Calculated properties

(100) Hg₃SeS₂ surface [C2, No. 5] | DFT (r2SCAN) | ionization potential (IP): 6.0 eV
Sr₄Bi₂S [I4/mmm, No. 139] | hybrid DFT (HSE06) | calculated E_gap: 0.9 eV
AgMg₃Se₄ [Pm3̄m, No. 221] | r²SCAN+rVV10 | elastic shear modulus: 42 GPa | Young's modulus E: 105 GPa
(100) SrCaSn₂ surface [Pmma, No. 51], sites: 1 | RPA, on RPBE's structures | ΔE_H* (RPA): -0.22 eV
Rh₇In [Fm3̄m, No. 225] | DFT (r2SCAN) | magnetization M: 0.0 μB per atom
La₂Ni₂In [Pbam, No. 55] | DFT (r2SCAN) | volume per atom: 23 Å3/atom
Ca(SH)I [P63mc] | r²SCAN+rVV10 | volume per atom: 27 Å3/atom
Ruddlesden-Popper Ba2ZrO4 [I4/mmm], wavelength: 200 | HSE06 with independent particles, at long wavelengths | n(0) (HSE06, IPA): 1.95 | long-wavelength birefringence in the independent-particle approximation with HSE06 bands: 0.043
calcium selenate [I4₁/a, No. 88] | DFT (r2SCAN) | electron band mass: 0.60 m_0
SrHfSb₂ [R3̄m, No. 166] | r²SCAN+rVV10 | average vacancy-set energy: 2.51 eV
Tm₃Pd₈Sb₄ [Fm3̄m, No. 225] | DFT (r2SCAN) (remark: −2.29 eV on another face) | r2SCAN-calculated oxygen adsorption energy ΔE_O: -0.16 eV
YPd5Ga2 [I4/mmm], (100) surface | DFT (r2SCAN) | surface formation energy: 1.4 J m⁻²
In₃MoO₇ [P2₁, No. 4] | r²SCAN+U (remark: the magnetic order is undecided) | max. atomic moment: 0.48 μ_B | volume magnetization μ0M: 0.09 T
titanium carbosilicide [P6₃/mmc, No. 194], neutral Si vacancy | DFT (r2SCAN) | change in net magnetic moment per vacancy: 0.00 μ_B
ZnSc₂S₄ thiospinel | DFT (r2SCAN) | theoretical density: 3.26 g/cc | energy relative to competing phases: 3 meV per atom | atomization energy per atom: 4.90 eV atom⁻¹
Ca₂MnTaO₆ [P1̄, No. 2] | hybrid DFT (HSE06) | calculated smallest direct band-gap energy Eg,dir: 3.06 eV
(211) Pr₂Pd₂Ag surface [P4/mbm, No. 127] | DFT (r2SCAN) | surface formation energy: 1.0 J m⁻²
Ba₂Bi₂O₅ [P2₁/c, No. 14], against: water | G0W0@r²SCAN | calculated G₀W₀ quasiparticle band gap: 3.34 eV
manganese dihydrogen pyrophosphate [C2/c, No. 15] | r²SCAN+U | volume per atom: 11 Å3/atom
Hf₇Zr₈OsO₃₂ [P1, No. 1] | DFT (r2SCAN) | theoretical density: 8.21 g/cc | energy relative to competing phases: 50 meV per atom | atomization energy per atom: 7.49 eV atom⁻¹
lead metastannate [I4/m, No. 87] | hybrid DFT (HSE06) | calculated E_gap: 2.7 eV [measured: PbSnO3 (Fd-3m): band gap = 2.8 eV (powder, UV-vis diffuse reflectance)]
Y₂₄Al₇OsO₄₈ [Cm, No. 8] | hybrid DFT (HSE06) | calculated E_gap: 2.0 eV
CaCuP [P6₃/mmc, No. 194], neutral Cu vacancy, Cu-rich | DFT (r2SCAN) | defect formation enthalpy ΔHf: 0.3 eV
(101) RbNbN₂ surface [Pbca, No. 61] | DFT (r2SCAN) | surface formation energy: 1.4 J m⁻²
1T-TiSeS [P3m1] | r²SCAN+rVV10 | sliding energy barrier: 3.02 meV Å⁻² | interlayer sliding barrier (at the harder gap if there are two): 3.02 meV Å⁻²
Cu₃Ga [Pmmn, No. 59] | DFT (r2SCAN) | magnetization M: 0.0 μB per atom
ZrPd3In2 [P-3m1] | r²SCAN+rVV10 | volume per atom: 18 Å3/atom
Zr4Ta2C5 [P-3m1] | DFT (r2SCAN) | calculated E_gap: 0.0 eV
Rb3InSb2 [Ibam], interstitial H | the study of a defect in HSE06 (with r²SCAN+rVV10's lattice and size correction) | H⁺ interstitial formation energy at the valence band edge with respect to gas-phase H₂ (HSE06 hybrid functional): 0.54 eV
(211) BaNd₂S₄ surface [I4̄2d, No. 122] | r²SCAN+rVV10 | surface formation energy: 0.9 J m⁻²
Ba₃Ru₂IrO₉ [R3̄m, No. 166] | DFT (r2SCAN) | max. atomic moment: 1.08 μ_B | volume magnetization μ0M: 0.00 T | magnitude of the spin polarisation P at the Fermi energy: 0.00 % | FM stabilisation energy against the most favourable competing order: -39 meV per magnetic atom
(100) Ca₃Tl₂Ge₃ surface [Pnma, No. 62] | DFT (r2SCAN) | surface formation energy: 0.6 J m⁻²